Calculated properties

| crystal | space group | case | lab value | method | remark | result |
|---|---|---|---|---|---|---|
| Bi2Sb2SeSTe4 | - | neutral Te vacancy defect (site 2 of 4) in a sheet, 20-atom host supercell | - | RPBE+D3 | doubtful | net spin magnetization integrated over the cell 0.095 μ_B |
| orthorhombic NiGe | - | - | - | PBEsol | - | E$_f$ -0.4 eV per atom |
| Ga$_2$CdO$_4$ spinel | - | - | a = 8.601 Å (diffraction) | PBE | - | cell parameter a 8.753 Å |
| cubic Cd$_4$Se$_3$S | P-43m | - | - | PBE+D3 | - | Debye temperature derived from elastic moduli 179.8 K |
| Mg2GeSnN4 | Pc | - | - | PBE | - | harmonic mean of the directional hole effective masses 0.508 m_0 |
| Ga2AsSb | Pmc21 | (010) surface, 7.3 Å film | bulk GaAs0.5Sb0.5 (alloy, F-43m): band gap = 0.81 eV | PBE | - | calculated electronic band gap 0.4 eV |
| AlN | Fm-3m | Si substituting for Al, 1 in 27 | - | r²SCAN | - | cell parameter a 4.043 Å; average nearest-neighbor distance at the 6-coordinate dopant site 2.037 Å; per-atom volume change ΔV/V$_0$ 0.704 % |
| trigonal SnGe$_2$SeTe$_2$(11-20) slab | P3m1 | 4.2 Å film | - | PBE | - | ionization energy 4.8 eV |
| ScInN2 | P3m1 | - | - | PBEsol | - | cell parameter a 3.239 Å; unit-cell parameter c 15.64 Å |
| trigonal GaP | P3m1 | Zn$_\text{Ga}$, under +0.75% of biaxial strain in the (0001) plane, 1 in 18 | - | PET-OMat-S (machine-learned potential) | - | energy of substitution 0.5 eV |
| trigonal CdMgSSe | P3m1 | - | - | HSE06@PBE | - | calculated E$_g$ (direct) 2.655 eV |
| orthorhombic SnPbCs$_2$I$_5$Cl | Pmmm | - | - | TPSS | doubtful: it includes the strain energy of another functional's geometry | E$_{mix}$ (ref. Cs$_2$PbSnCl$_6$ and Cs$_2$PbSnI$_6$, both P4/mmm) 30.68 meV atom⁻¹ |
| orthorhombic TiHfGe$_2$Si$_2$(110) slab | F222 | 4.4 Å film | - | r²SCAN | doubtful: it includes the strain energy of another functional's geometry | surface energy γ 1.2 J/m² |
| BiSbS3 | R3m | sheet, 3 layers | - | PBE | - | calculated E$_g$ (direct) 0.517 eV |
| marcasite-type FeSe2 | Pnnm | - | band gap = 0.9 eV | r²SCAN | - | calculated electronic band gap 0.8 eV |
| dhcp Al | - | - | - | PBEsol | - | cell parameter a 2.837 Å; unit-cell parameter c 9.325 Å |
| B33 ZrNi | Cmcm | (010) surface, 19.7 Å film | - | LDA | - | electron work function 3.8 eV |
| rhombohedral Rb$_2$O(10-11) slab | R-3m | 14.6 Å film | - | HSE06@PBE | doubtful: the step to a band edge, which was taken from another method's bands, may not hold here | calculated electronic band gap 1.6 eV |
| rhombohedral Ca$_2$N | R-3m | - | - | PBEsol | - | electronic density of states near the Fermi level (within about 0.2 eV) 0.301 states/eV per atom; ⟨v$_F$⟩ 4.570 10⁵ m/s |
| Sc3InAl2N6 | P4mm | neutral N interstitial, 48-atom cell | - | PBE | - | maximum displacement of a host atom from its unrelaxed position 0.263 Å |
| rhombohedral Li$_2$GeTeO$_6$ | R3 | - | - | PBEsol | - | mean atomic volume 10 Å³/atom |
| Hf3ZrO8 | Amm2 | neutral O vacancy (site 4 of 6), 24-atom cell, from the pure elements | - | PBEsol | - | ΔE$_f$ 6.2 eV |
| hexagonal MoGe(10-10) slab | P6/mmm | 10.9 Å film | - | revPBE | - | electronic density of states near the Fermi level (within about 0.2 eV) 0.567 states/eV per atom |
| wurtzite InSb(11-20) slab | - | 11.4 Å film | - | r²SCAN | doubtful: it includes the strain energy of another functional's geometry | surface energy γ 0.4 J/m² |